C3H6MnN4O4 (Pca21): calculated and measured properties

Volume: calculated: r²SCAN+rVV10 9.18 Å³/atom | expt.: 9.63 Å³/atom (293 K, diffraction)